formula  space group  case  observed  functional  remark  result
tetragonal AlIn₂As₃ (100) surface  I-4m2, #119  6.3 Å film  -  DFT-PBEsol  -  E_vac − E_VBM 5.01 eV
Si4Ge3C  P-43m  Al substituting for Si, 1 in 16  -  DFT-PBEsol  doubtful: it includes the strain energy of another functional's geometry  energy of substitution 0.03 eV
Sn5Ge11  Pmm2  As substituting for Ge (site 3 of 7), 9.09% As  -  DFT (r2SCAN)  doubtful  density of states within about 0.4 eV of the Fermi energy 0.186 states/eV per atom
orthorhombic indium(I) chloride (InCl)  Cmcm, #63  (001) slab, 6.7 Å film  -  DFT-PBEsol  -  E_vac − E_VBM 5.16 eV
Cd8Te6SeS  F-43m  -  -  Stillinger-Weber (force field)  -  aggregate shear-wave velocity VS 1.979 km/s; Debye characteristic temperature from elastic data 207.1 K
TaHfSe₄  -  2D form  -  DFT-PBE  -  E_vac − EF 4.82 eV
orthorhombic ordered Hf₀.₅Zr₀.₅NbO₄  Pmm2, #25  neutral Nb vacancy (VNb), 24-atom cell, from the pure elements  -  SevenNet-l3i5 (machine-learned potential)  -  E_f 2.87 eV
rhombohedral ordered In₀.₅GaAl₀.₅O₃  R3, #146  Zn-for-Al substitution (ZnAl), 1 in 4  -  PET-OMat-S (machine-learned potential)  -  energy of substitution 4.74 eV
rhombohedral AlY₃N₄  R-3m, #166  C-for-N substitution (CN) (next to 6 Y), 1 in 16  -  DFT-PBEsol  -  energy of substitution 4.21 eV
cubic CoFeVGe  F-43m, #216  Ta-for-vanadium substitution (Ta_{V}), 1 in 8  -  DFT-PBE  -  density of states within about 0.4 eV of the Fermi energy 0.676 states/eV per atom; total spin magnetic moment of the cell 15.76 μB; maximum atom-resolved spin moment 1.148 μB
monoclinic ordered Mg₀.₅Hg₀.₅I₂  P2₁/m, #11  2D form, 1 layer  -  PBE+D3(BJ)  -  energy of cleavage 0.21 J m-2
rhombohedral ordered Mg₀.₂Zn₀.₈S₀.₂Se₀.₈  R3m, #160  -  -  DFT (r2SCAN)  doubtful: it includes the strain energy of another functional's geometry  formation energy from the elements -0.98 eV atom⁻¹
marcasite-type RuAs2  Pnnm  neutral O interstitial, 24-atom cell, Ru-rich  -  DFT-PBE  doubtful: it includes the strain energy of another functional's geometry  E_f 1.12 eV
γ-lithium aluminate (001) surface  -  4.7 Å film  -  DFT-PBE  -  E_vac − E_VBM 6.06 eV
orthorhombic ordered Sn₀.₅Ge₀.₅N (010) surface  Ima2, #46  7.7 Å film  -  HSE06@PBE  -  calculated band gap Eg 1.88 eV
alpha-silicon nitride  -  Se-for-N substitution (SeN) (site 3 of 4), 1 in 16  undoped Si3N4 (P31c): optical gap 5.6 eV (powder, diffuse reflectance edge)  r²SCAN+rVV10  -  calculated width of the largest electronic gap close to EF 2.039 eV; calculated energy gap between occupied and unoccupied states 1.127 eV